Simulation summary

Compound & Symmetry & Case & expt. & Method & Volume per atom [Å^3/atom] \\
\hline
zinc-blende BP & F-43m & - & volume = 11.68 Å³/atom (diffraction) & PBEsol & 11.6 \\
GeCoSi & F-43m & - & - & LDA & 13.2 \\
tetragonal N2TiZr & P4/mmm, #123 & - & - & PBEsol & 10.7 \\
tetragonal Al2AsP & P-4m2, #115 & - & - & GFN1-xTB (tight binding) & 21.4 \\
orthorhombic C3Ti2Zr & Immm, #71 & - & - & PBE & 11.2 \\
hexagonal B2Nb & - & uniaxial [11-20] strain of +2% & - & PBE & 9.5 \\
monoclinic C3Ca2MgN6 & C2/m, #12 & - & - & LDA & 12.5 \\
rock-salt CaO & Fm-3m & at 4 GPa & CaO (Fm-3m) at ambient pressure: volume = 13.95 Å³/atom (298 K, diffraction) & rigid-ion Morse (force field) & 13.2 \\
fluorite CaF2 & - & - & volume = 13.58 Å³/atom (diffraction) & PET-OMat-S (machine-learned potential) & 14.0 \\
hcp Hf & - & - & volume = 22.35 Å³/atom (diffraction) & PET-OMat-S (machine-learned potential) & 22.4 \\
half-Heusler MgPdSb & - & - & - & LDA & 19.9 \\
diamond-cubic Ge & Fd-3m, #227 & under an applied pressure of 1 GPa & Ge (Fd-3m) at ambient pressure: volume = 22.63 Å³/atom (diffraction) & r²SCAN & 22.6 \\
tetragonal MgS3Zn2 & I-4m2, #119 & - & - & PBEsol & 20.3 \\
fcc Cu & - & under an applied pressure of 4.5 GPa & Cu (Fm-3m) at ambient pressure: volume = 11.81 Å³/atom (diffraction) & PBE & 11.7 \\
rhombohedral ClRbS3 & R3m, #160 & - & - & PBEsol & 29.0 \\
rock-salt NbC & Fm-3m & - & volume = 11.16 Å³/atom (diffraction) & RPBE & 11.4 \\
zinc blende AsGa & F-43m, #216 & - & volume = 22.59 Å³/atom (diffraction) & PET-OMat-S (machine-learned potential) & 23.8 \\
orthorhombic Ca2CdPd2 & Immm, #71 & - & - & PBEsol & 22.1 \\
wurtzite MgTe & - & - & volume = 33.00 Å³/atom (diffraction) & LDA & 32.5 \\
cubic OSe3Sr4 & Pm-3m, #221 & - & - & WC & 27.2 \\
tetragonal BCr2 & I4/mcm, #140 & - & volume = 9.67 Å³/atom (diffraction) & PET-OMAD-S (machine-learned potential) & 9.1 \\
hcp Mg & - & under an applied pressure of 4 GPa & Mg (P63/mmc) at ambient pressure: volume = 23.79 Å³/atom (diffraction) & PBEsol & 20.6 \\
tetragonal MgO2Zn & P-4m2, #115 & (100) in-plane biaxial strain of -2% & - & SCAN & 11.5 \\
orthorhombic As2Fe & Pnnm, #58 & - & volume = 15.24 Å³/atom (diffraction) & rev-vdW-DF2 & 15.5 \\
trigonal BaGaHSi & P3m1, #156 & - & volume = 21.11 Å³/atom (diffraction) & PBEsol+D3 & 19.7 \\
trigonal CuS2Sc & P3m1, #156 & uniaxial [0001] strain of -0.8% & unstrained CuS2Sc (P3m1): volume = 18.40 Å³/atom (diffraction) & PET-OMat-S+D3(BJ) (machine-learned potential) & 17.5 \\
half-Heusler NiSbY & - & under an applied pressure of 4.5 GPa & NiSbY (F-43m) at ambient pressure: volume = 20.96 Å³/atom (diffraction) & PET-OMat-S (machine-learned potential) & 20.4 \\
trigonal C3Si2Ti & P3m1, #156 & - & - & PBEsol & 11.2 \\
zinc blende TeZn & - & under an applied pressure of 0.5 GPa & TeZn (F-43m) at ambient pressure: volume = 28.22 Å³/atom (diffraction) & Stillinger-Weber (force field) & 28.1 \\
L12 Al3Sc & Pm-3m, #221 & under an applied pressure of 10 GPa & - & LAK & 15.8 \\
hexagonal CSiW2 & P-6m2, #187 & - & - & PBE & 12.6 \\
cubic ReTi & Pm-3m, #221 & - & volume = 14.95 Å³/atom (diffraction) & r²SCAN & 14.9 \\